DFT results

Ag2ZrP2 (P-3m1, No. 164) by PET-OMat-S (machine-learned potential) => atomic volume 18.6 Å³ per atom
Ir2CoNiCu2Al6 (I4mm, No. 107) by HSE06 hybrid DFT => atomic volume 12.7 Å³ per atom
ordered AlP0.375As0.5Sb0.125 (Pm, No. 6) by HSE06 hybrid DFT => ΔEf -0.60 eV/atom
GeSbTe3 (R3m), -1.6% uniaxial strain along [1-100] by r2SCAN+rVV10 => mean strain normal to the load axis 0.515 %
Zr2PdAl3 (R-3m, No. 166), +3% uniaxial strain parallel to [1-100] by r2SCAN-L => N(E) within ~0.2 eV of EF 0.963 states/eV per atom, strain-induced change in total energy 9.222 meV per atom, axial stress under uniaxial loading (tensile positive) 5.767 GPa
BePbSb2 (I-42d), +2% biaxial strain in the (100) plane by HSE06 hybrid DFT => N(E) within ~0.2 eV of EF 0.037 states/eV per atom, strain-induced change in total energy 5.522 meV per atom, direction-averaged in-plane stress σip (positive for tension) 1.497 GPa
KN3 (R-3m), +4.5% shear strain between [1-100] and [11-20] by DFT-LDA => strain-induced change in total energy 0.610 meV per atom, shear stress σs 0.255 GPa
HfPtSi (F-43m, No. 216), -1% uniaxial strain parallel to [001] by DFT-LDA => computed smallest direct gap 2.055 eV
Cs2Li2OIBr (I4mm, No. 107) by HSE06 hybrid DFT (remark: doubtful) => orientationally averaged effective hole mass (harmonic average) 2.207 mₑ
AuCuInGaTe3Se (P1, No. 1) by PET-OMat-S (machine-learned potential) => atomic volume 29.7 Å³ per atom
IrGa2 (Immm, No. 71) by r2SCAN meta-GGA (remark: doubtful) => intrinsic resistivity at 300 K 35.4 μΩ·cm
zinc-blende HgSe (F-43m, No. 216) by GGA-PBEsol (remark: without LO-TO splitting) => maximum zone-center phonon frequency (no LO-TO splitting) 124 1/cm [observed: highest zone-centre phonon = 132 cm⁻¹ (far-infrared reflectivity)]
BaMnSnSb (Cmcm, No. 63) by DFT-LDA (remark: doubtful: it includes the strain energy of another functional's geometry) => ΔEf -0.22 eV/atom
SrLuCuS3 (Cmcm, No. 63) by HSE06 hybrid DFT => ΔEf -1.87 eV/atom
Cu3Sc2AlO6 (C2/m, No. 12) by r2SCAN meta-GGA => frequency of the highest optical mode at Γ in the computed cell 729.0 1/cm, mixing energy relative to CuAlO2 and CuScO2 in the R-3m structure 32.29 meV per atom
CrGe2 (Fmmm, No. 69) by SCAN => atomic volume 13.5 Å³ per atom
ordered In0.25Ga0.75Sb0.5As0.5 (R3m, No. 160) by PET-OMAD-S (machine-learned potential) => atomic volume 27.0 Å³ per atom
SrAl2Te4 (P4/nbm, No. 125), -3% (110) biaxial strain by PET-OMAD-S (machine-learned potential) => atomic volume 30.6 Å³ per atom
Sn4PbS2Se3 (Imm2, No. 44), under 1 GPa pressure by r2SCAN meta-GGA => atomic volume 26.4 Å³ per atom
MgY3N (Pm-3m, No. 221), +3% (001) biaxial strain by r2SCAN meta-GGA => strain-induced change in total energy 15.70 meV per atom, direction-averaged in-plane stress σip (positive for tension) 3.377 GPa
YTiNO2 (I212121) by r2SCAN meta-GGA => effective mass of electrons 0.82 mₑ
Li2LaAlO4 (I-42m, No. 121), +1.6% (110) biaxial strain by optB88-vdW => strain-induced change in total energy 2.989 meV per atom, direction-averaged in-plane stress σip (positive for tension) 2.488 GPa
Mg3FeO4 (Pm-3m, No. 221) by DFT-LDA (remark: not the ground state) => atomic volume 9.1 Å³ per atom
Zn2SbTe (P-6m2, No. 187) by HSE06 hybrid DFT => ΔEf -0.03 eV/atom
HgZn5Se6 (P3m1), on the lattice of HgZn5S6 by HSE06 hybrid DFT => computed band gap Eg 1.72 eV
GaAlB3N5 (R3m, No. 160) by DFT-LDA => atomic volume 7.7 Å³ per atom
Pb5S2Se3 (R-3m) by GGA-PBEsol => Hill-averaged shear modulus GH 31.19 GPa, isotropic Young's modulus in the Voigt–Reuss–Hill (VRH) scheme 78.92 GPa, stiffness matrix element C11 95.75 GPa, stiffness matrix element C12 28.83 GPa, stiffness matrix element C13 43.72 GPa
ε-Cu3Sn (Pmmn), +0.8% biaxial strain in the (001) plane by SevenNet-l3i5 (machine-learned potential) (remark: without LO-TO splitting) => maximum zone-center phonon frequency (no LO-TO splitting) 206 1/cm
HfS (P63/mmc) by DFT-LDA => N(E) within ~0.4 eV of EF 0.346 states/eV per atom
CaHAs (Pnma, No. 62) by r2SCAN meta-GGA (remark: doubtful) => static dielectric constant κ 13.5
TaAu6Al (P4/mmm), on the lattice of TaPt6Al by PET-OMat-S (machine-learned potential) => lowest optical-branch frequency at the BZ center (negative for an imaginary mode) 59.12 1/cm
BaCu2Sn2 (C2/m, No. 12) by GGA-PBEsol => computed band gap Eg 0.00 eV